Computed values

r²SCAN predicts that MgCa2S3 in Immm has a heat of formation of -2.18 eV/atom.

r²SCAN gives KAgNaIrH6 in F-43m a heat of formation of -0.21 eV/atom.

LAK gives InAl3AsPSb2 in Cm (remark: doubtful: it includes the strain energy of another functional's geometry) a heat of formation of -0.33 eV/atom.

LDA gives AlIn2P3 in P6_322 a heat of formation of -0.06 eV/atom.

r²SCAN-L predicts that Mg2BeS3 in Cc has a heat of formation of -1.42 eV/atom.

SevenNet-l3i5 (machine-learned potential) predicts that Nb2VMoC4 in R3m has a heat of formation of -0.35 eV/atom.

SevenNet-0 (machine-learned potential) predicts that CoNi2Cu in P4/mmm has a heat of formation of 0.09 eV/atom.

GGA-PBEsol gives HfSi3C4 in Amm2 a heat of formation of -0.04 eV/atom.

revTPSS gives GaAl2SbP2 in Cm (remark: doubtful: it includes the strain energy of another functional's geometry) a heat of formation of -0.33 eV/atom.

HSE predicts that HfCuIn in Immm (remark: doubtful: it includes the strain energy of another functional's geometry) has a heat of formation of -0.13 eV/atom.

r²SCAN predicts that MgCdAl4O8 in F-43m has a heat of formation of -2.96 eV/atom.

HSE gives MgZnSn2As4 in I-4 a heat of formation of -0.33 eV/atom.

PET-OMAD-S (machine-learned potential) predicts that YAu2 in I4/mmm has a heat of formation of -0.87 eV/atom. Experiment gives YAu2 (I4/mmm) a formation enthalpy of -0.8768 eV/atom (high-temperature direct synthesis calorimetry).

r²SCAN+D3(BJ) predicts that Rb2Ag2TiSe4 in C222 has a heat of formation of -1.07 eV/atom.

MACE-MPA-0 (machine-learned potential) gives Ba2TaSnO6 in P4/mmm a heat of formation of -2.70 eV/atom.

revTPSS predicts that LaYS3 in Cmcm (remark: doubtful: it includes the strain energy of another functional's geometry) has a heat of formation of -2.25 eV/atom.

GGA-PBEsol predicts that CaPtIn5 in P4/mmm has a heat of formation of -0.43 eV/atom.

MS0 gives Pt3Au2 in P-3m1 a heat of formation of 0.07 eV/atom.

r²SCAN+SOC gives Ta2Pb in I4/mmm a heat of formation of 0.27 eV/atom.

GGA-PBEsol predicts that 1T-Li2NiO2 has a heat of formation of -1.36 eV/atom.

GGA-PBEsol gives MgIn2Te4 in I-42m a heat of formation of -0.43 eV/atom.

LDA predicts that BaSrCaRuO6 in I-4 (remark: doubtful: it includes the strain energy of another functional's geometry) has a heat of formation of -2.53 eV/atom.

r²SCAN gives PdIrGe in P4/nmm a heat of formation of -0.25 eV/atom.

LDA gives HfZr2TaN4 in P2/m (remark: doubtful: it includes the strain energy of another functional's geometry) a heat of formation of -1.98 eV/atom.